DFT results

AM05 predicts that nickel at the lithium position (NiLi) in monoclinic LiSrSbS3 in P21/c (sublattice concentration 1/4) (remark: doubtful: it includes the strain energy of another functional's geometry) has a substitution energy E_sub of 2.67 eV.
PET-OMat-S (machine-learned potential) predicts that Ti3MoAl8 in Imm2 has an arithmetic mean of the Voigt and Reuss shear moduli of 62.28 GPa, an E_VRH of 157.7 GPa and an isotropic Poisson ratio (VRH) of 0.266.
PBE0 predicts that orthorhombic sodium germanate in Cmc21 has a calculated VBM–CBM gap of 5.40 eV.
GGA-PBE gives the (001) C49 titanium disilicide surface (film thickness 5.3 Å) a vacuum work function of 4.57 eV. In the lab, TiSi2 (Fddd) shows a work function of 4.53 eV (photoemission in ultrahigh vacuum).
GGA-PBE gives arsenic at the sulfur position (AsS) (3-fold site) in orthorhombic Ag2Ta2S3Te3 in Amm2 (dopant: As, 16.7%) a near-Fermi-level density of states (DOS, window half-width ≈ 0.4 eV) of 0.257 states/eV per atom.
GGA-PBEsol gives a neutral nickel vacancy defect (VNi) in hexagonal Ni3Sn (Sn-rich limit, 24-atom supercell) an E_form of 0.65 eV.
HSE06@PBE predicts that a (001) film of NaCl (about 14 Å thick, with K for the outermost Na) has a calculated VBM–CBM gap of 5.86 eV.
LDA gives cubic niobium carbide in F-43m an average volume per atom of 13.7 A^3/atom. When NbC (Fm-3m) is measured, the volume is 11.16 Å³/atom (diffraction).